{"compound": "neodymium aluminate perovskite", "space_group": "R-3c, #167", "system": "element: O, temperature: 1200, vacancies: 1", "method": "PET-OMat corrected by r2SCAN, by classical dynamics", "log₁₀ of the oxygen self-diffusion coefficient (or its upper limit) from molecular dynamics with a DFT-corrected interatomic potential at 1200 K with 1% of O sites vacant [cm²/s]": -7.47, "log₁₀ O-ion conductivity (or upper bound) at 1200 K with 1% O vacancies from MD with a DFT-corrected potential [S/cm]": -1.78, "E_a for O diffusion (1% O-site vacancies, DFT-corrected MLIP-MD) [eV]": 0.77}
{"compound": "Sn3WSe5", "space_group": "Pc, #7", "method": "the study of doping limits (r2SCAN+rVV10, against HSE06's band edges)", "p-type doping limit relative to the valence band maximum [eV]": -0.11, "n-type dopability limit below the conduction-band minimum (CBM) [eV]": 0.25}
{"compound": "CaY2S2F4", "space_group": "I4/mmm", "method": "r2SCAN", "calculated band gap [eV]": 2.20}
{"compound": "K2InCr2HfSe8 (0 0 1) surface", "space_group": "C2/m, #12", "method": "r2SCAN", "E_ads(H) from r2SCAN [eV]": -0.60, "ΔE_ads(OH) at the r²SCAN level [eV]": 0.54, "E_ads(H) − E_ads(OH) (r²SCAN) [eV]": -1.14}
{"compound": "TiVO4", "space_group": "I41md, #109", "method": "r2SCAN+U", "energy relative to competing phases [meV atom⁻¹]": 21}
{"compound": "Bi14Mo5O36", "space_group": "C2, #5", "method": "r2SCAN", "incompressibility [GPa]": 73}
{"compound": "Y3CuO6", "space_group": "P-1, #2", "method": "r2SCAN+U", "incompressibility [GPa]": 151}
{"compound": "Sn7Ge15IrO44(PO4)", "space_group": "P1, #1", "method": "r2SCANh", "cell volume per atom [A^3/atom]": 13.0}
{"compound": "aluminum tantalate", "space_group": "I41/a, #88", "method": "r2SCAN", "G [GPa]": 84, "Young modulus [GPa]": 227}
{"compound": "ZnSc2GeS6", "space_group": "P21/c, #14", "method": "HSE06", "calculated minimum direct energy gap [eV]": 2.79, "calculated E_g^SOC [eV]": 2.77}
{"compound": "Pd2Sc2Se3", "space_group": "R-3m, #166", "method": "r2SCAN", "G [GPa]": 30, "Young modulus [GPa]": 82}
{"compound": "NpS2", "space_group": "P-3m1", "method": "r2SCAN+rVV10", "magnetic moment [μB per atom]": 0.00}
{"compound": "CuBe", "space_group": "P213", "method": "r2SCAN", "D_calc [g cm⁻³]": 6.16, "energy relative to competing phases [meV atom⁻¹]": 82, "cohesive energy [eV per atom]": 3.88, "Fermi-level density of states [per eV per atom]": 0.30}
{"compound": "mercury titanate", "space_group": "P-1, #2", "method": "r2SCAN", "cell volume per atom [A^3/atom]": 13.0}
{"compound": "BaGa2Te4", "space_group": "I422", "method": "HSE06", "magnetic moment [μB per atom]": 0.00}
{"compound": "Ba3Cu2Ge2O3", "space_group": "I4/mmm, #139", "method": "r2SCAN+rVV10", "incompressibility [GPa]": 84}
{"compound": "Tl2MgS2", "space_group": "Ibam, #72", "method": "HSE06", "calculated band gap [eV]": 1.98}
{"compound": "LuNiGe (1 0 0) surface", "space_group": "Pnma, #62", "system": "no spin", "method": "r2SCAN", "work function Φ [eV]": 2.68}
{"compound": "manganese(II) phosphate (1 0 -4) surface", "space_group": "P21/c, #14", "method": "r2SCAN+U", "E_surf [J/m²]": 0.60}
{"compound": "Mg3Si4O10(O2)", "space_group": "Cc", "method": "a hybrid's calculation of manganese's light (HSE06 ΔSCF on r2SCAN+U's structure, scaled to measurement)", "photon energy of Mn(II) emission [eV]": 1.47}
{"compound": "Hf12Re5Os4Au5", "space_group": "C2/m", "method": "r2SCAN", "incompressibility [GPa]": 198}
{"compound": "BaSrZrWO4N2", "space_group": "Cc, #9", "method": "r2SCAN+rVV10", "formation energy from the elements [eV per atom]": -2.56}
{"compound": "Sc5Bi4Te", "space_group": "I4/m, #87", "system": "neutral Te monovacancy (V_Te)", "method": "r2SCAN+rVV10", "net moment change per monovacancy (ΔM_vac) [μ_B]": 0.00}
{"compound": "θ-alumina", "space_group": "C2/m, #12", "method": "r2SCAN", "formation energy from the elements [eV per atom]": -3.29, "experiment": "Al2O3 (corundum (α), R-3c): formation enthalpy -399.09 kcal/mol, or -3.4612 eV/atom (298 K)"}
{"compound": "CsPd2Si2", "space_group": "I4/mmm, #139", "method": "r2SCAN", "magnetic moment [μB per atom]": 0.00}
{"compound": "CoNi6N (02-21) surface", "space_group": "R-3, #148", "method": "r2SCAN", "work function Φ [eV]": 4.48}
{"compound": "LiFe7Co16Sn7P", "space_group": "F-43m, #216", "system": "temperature: 300", "method": "self-consistent phonons (a learned potential corrected by r2SCAN, on DFT's structure as the potential relaxed it when warm)", "minimum static SCPH frequency in the supercell at 300 K with a machine-learned potential corrected to r2SCAN [1/cm]": 62, "static frequency of the softest cell-doubling mode at 300 K (SCPH, r2SCAN-corrected potential) [1/cm]": 62, "static frequency of the lowest Γ-point optical phonon at 300 K from SCPH with an r2SCAN-corrected potential [1/cm]": 100, "σ^A (300 K, SCPH, r²SCAN-corrected MLIP, incl. zero-point motion)": 0.17, "V(300 K) from SCPH with an ML potential corrected to r²SCAN [A^3/atom]": 13.03, "vibrational free energy at 300 K from SCPH with an r2SCAN-corrected potential [meV atom⁻¹]": -4.3}
{"compound": "LiLu2Te4", "space_group": "R-3m", "method": "r2SCAN+rVV10", "formation energy from the elements [eV per atom]": -1.29}
{"compound": "Gd3Be4ScAl4O16", "space_group": "Pm, #6", "method": "r2SCAN", "remark": "the magnetic order is undecided", "max. atomic moment [μ_B]": 6.82, "magnetisation μ_0M [T]": 0.28, "FM stabilisation energy against the most favourable competing order [meV per magnetic atom]": -1}
{"compound": "RbV3O8", "space_group": "P21/m, #11", "method": "r2SCAN+rVV10", "G [GPa]": 23, "Young modulus [GPa]": 57}
{"compound": "orthorhombic perovskite cadmium hafnate", "method": "r2SCAN", "cell volume per atom [A^3/atom]": 12.4}
{"compound": "BaGeB2O6", "space_group": "I4/m, #87", "method": "r2SCAN+rVV10", "cell volume per atom [A^3/atom]": 11.2}